Simulation summary

Within SevenNet-0 (machine-learned potential), rhenium replacing tungsten (Re_W) in WC-type WN (1-in-18 replacement) is found to have a substitutional energy of 1.0 eV. In the lab, HoCrO4 (I41/amd) shows a volume of 13.21 Å³/atom (diffraction). HoCrO4 in I41/amd was studied in PBEsol (remark: doubtful), where its volume per atom equals 13 Å³/atom. Within PBEsol, a PdTi5(1 0 0) slab in Cmmm (t_film = 8.7 Å) is found to have an E_vac − E_F of 4.3 eV. Within r2SCAN+SOC, the (001) surface of RhPt in P4/nmm (7.7 Å film) is found to have a density of states N(E) averaged over approximately E_F ± 0.2 eV of 1.194 states/eV per atom. Within HISS, SrRh2B2N in I4/mmm is found to have a density of states N(E) averaged over approximately E_F ± 0.4 eV of 0.145 states/eV per atom. Co2Y7Te2 in Imm2 was studied in r²SCAN, where its lattice parameter a equals 3.865 angstrom, its cell length b equals 15.66 angstrom, its unit cell dimension c equals 9.573 angstrom, its crystallographic density D_x equals 5.707 g/cm^3, its mean NN distance equals 2.902 angstrom and its mean interatomic distance between cobalt and its 7 nearest neighbouring atoms equals 2.858 angstrom. Within r²SCAN, Sb substituting for Te (next to 4 Zn) in Mg2Zn4Se3Te3 in Cm (1 in 9) is found to have a computed largest eigenvalue gap in the neighborhood of the Fermi level of 1.437 eV and a computed electronic gap between occupied and empty levels of 0.000 eV. Gallium replacing aluminum (Ga_Al) (next to 6 Al and 4 Ni) in Al7Ni5Ca in C2 (1-in-14 replacement) was studied in LDA, where its density of states N(E) averaged over approximately E_F ± 0.4 eV equals 0.482 states/eV per atom. Within MACE-MPA-0+D3(BJ) (machine-learned potential), Ir4Sb4TeS3 in R3 is found to have a formation energy of -0.5 eV per atom. Ru4Mn4Ti4Zr3Hf in P-43m was studied in PBEsol+DMFT, where its largest persistent d-electron local moment in the paramagnet equals 0.541 μB, its largest instantaneous d-shell magnetic moment equals 1.962 μB and its quasiparticle mass enhancement factor m*/m_b equals 1.380. Within PBEsol, an Al4RuSc5(1 1 0) slab in P4/mmm (t_film = 4.7 Å) is found to have an E_vac − E_F of 3.5 eV. Phosphorus replacing carbon (P_C) in InSc3C in R-3m (1-in-7 replacement) was studied in HSE06, where its density of states N(E) averaged over approximately E_F ± 0.4 eV equals 0.197 states/eV per atom.